Computed values

- Ag4HgGe2S7 (Cc): HSE06 theoretical lowest direct bandgap 1.74 eV, theoretical SOC-corrected band gap 1.65 eV
- InNdBaO4 (P21/c, monoclinic): HSE06 (remark: 4f levels left out) theoretical lowest direct bandgap 4.25 eV
- AuCdCsS2 (Cmme, orthorhombic): HSE06 theoretical lowest direct bandgap 3.42 eV, theoretical SOC-corrected band gap 3.05 eV [experiment: AuCdCsS2 (orthorhombic): band gap = 3.06 eV]
- TiSnO4 (P-421m): HSE06 theoretical lowest direct bandgap 3.50 eV, theoretical SOC-corrected band gap 3.50 eV
- ordered MgTe0.75Se0.25 (P-4m2, tetragonal): HSE06 theoretical lowest direct bandgap 3.06 eV
- RhYO3 (Pnma, orthorhombic): PBEsol theoretical lowest direct bandgap 0.84 eV
- Ba3Ga3SbSi2O14 (P321): HSE06 theoretical lowest direct bandgap 5.46 eV, theoretical SOC-corrected band gap 5.36 eV
- K3BP2 (C2/c, monoclinic): HSE06 theoretical lowest direct bandgap 2.60 eV
- GeSb4Se7 (P-3m1): r2SCAN+rVV10 theoretical lowest direct bandgap 0.23 eV
- magnesium thioaluminate (MgAl2S4) (R-3m, rhombohedral): HSE06 theoretical lowest direct bandgap 3.12 eV [experiment: MgAl2S4 (Pnma): band gap = 4.33 eV (single crystal, 13 K, optical absorption)]
- PtGeSe (Pca21): HSE06 theoretical lowest direct bandgap 1.48 eV, theoretical SOC-corrected band gap 0.86 eV
- CdCa2SrO4 (R-3m, rhombohedral): HSE06 theoretical lowest direct bandgap 4.15 eV